First-principles data

When Ga3In3SSe2Te3 (space group P1) is calculated with HISS, the theoretical band gap is 1.30 eV. When ordered NbSe0.75S0.25 (space group P-6m2) is calculated with v2-sregTM, the theoretical band gap is 0.00 eV. We ran RS-DDH on pyrite-type GeN2 (+1% biaxial strain in the (001) plane) and found that its theoretical band gap is 3.58 eV. When Au6LiAg (space group Cmmm) (+1.5% uniaxial strain along [010]) is calculated with HSE06, the theoretical band gap is 0.00 eV. We ran HSE06 on ZnAl3 (space group I4/mmm) and found that its theoretical band gap is 0.00 eV. We ran r2SCAN on ordered Zn0.5Hg0.5O (space group C2/c) (-1.5% biaxial strain in the (001) plane) and found that its theoretical band gap is 1.24 eV. When CdMg2Se3TeZn (space group Pmm2) is calculated with HSE06, the theoretical band gap is 2.26 eV. When AgCaAsO4 (space group I-4) is calculated with MGGAC, the theoretical band gap is 2.12 eV. We ran N12-SX on Ra2AsI (space group R-3m) and found that its theoretical band gap is 2.00 eV. We ran HSE06 on Al2BaSiSn (space group P3m1) and found that its theoretical band gap is 0.00 eV. We ran HSE06 on Al3Ga3InN7 (space group R3m) and found that its theoretical band gap is 2.08 eV. When VCoSi (space group F-43m) is calculated with DD-RSH-CAM, the theoretical band gap is 1.31 eV. We ran HSE06 on BN (space group P-6m2) (at 3 GPa) and found that its theoretical band gap is 5.61 eV. In experiments on BN (P-6m2) at ambient pressure, the optical gap is 6.04 eV (deep-UV cryogenic micro-photoluminescence of the exciton). When AsBi2Ga4Sb (space group P3m1) is calculated with HSE06, the theoretical band gap is 0.00 eV. When cubic perovskite BaMoO3 (-3% uniaxial strain along [111]) is calculated with SG4, the theoretical band gap is 0.00 eV. We ran HISS on CoMnSnTi (space group F-43m) (+3% biaxial strain in the (001) plane, other dimensions held) and found that its theoretical band gap is 1.09 eV. When Ge2Sn2Sr (space group P-3m1) is calculated with HSE06, the theoretical band gap is 0.00 eV. When Pd5Al3 (space group Cmmm) is calculated with HSE06, the theoretical band gap is 0.00 eV. When OsY3Zn2 (space group P4/mmm) is calculated with optB88-vdW, the theoretical band gap is 0.00 eV. When Ca2HgSSe2 (space group Cmc21) is calculated with HSE06, the theoretical band gap is 2.39 eV. We ran B1WC on FrHPd (space group Cmcm) and found that its theoretical band gap is 2.04 eV. We ran mBEEF on Hg3SSeTe (space group Cm) and found that its theoretical band gap is 0.00 eV. We ran HSE06+D3 on VSeBr (space group P21/m) (remark: doubtful: the k-points may have missed a band edge, or a crossing of bands) and found that its theoretical band gap is 1.33 eV. We ran revPBE0 on Cs2H2SSe (space group Pm) (on the lattice of Rb2H2SSe) and found that its theoretical band gap is 4.94 eV. When Mn2Ta3Ti4V (space group Amm2) is calculated with HSE12s (remark: doubtful: it relaxed to a cell whose proportions differ from the given one's by over 8%), the theoretical band gap is 0.00 eV. We ran GW (G0W0 from r2SCAN) on Sc2AlN3 (space group I4/mmm) (+1.5% uniaxial strain along [001]) and found that its theoretical band gap is 1.43 eV. We ran PBEsol on MoN (space group P63/mmc) (+2.4% biaxial strain in the (10-10) plane) and found that its theoretical band gap is 0.00 eV. As measured, unstrained MoN (phase not stated) has a band gap of 0 eV (a metal, no gap). When In3As2Sb (space group I-4m2) is calculated with PBEsol0 (remark: doubtful: the run may have ended in a false, metastable or unconverged electronic or spin state), the theoretical band gap is 0.35 eV. We ran r2SCAN+rVV10 on Ge3Pd5Pt (space group Amm2) and found that its theoretical band gap is 0.00 eV. We ran HSE06 on Mo4TaW (space group Cmmm) (-2% biaxial strain in the (010) plane) and found that its theoretical band gap is 0.00 eV. We ran HSE06 on Cs5CuSb2 (space group R-3m) and found that its theoretical band gap is 1.39 eV. We ran HSE06 on F2O2Pt (space group P-1) and found that its theoretical band gap is 2.50 eV.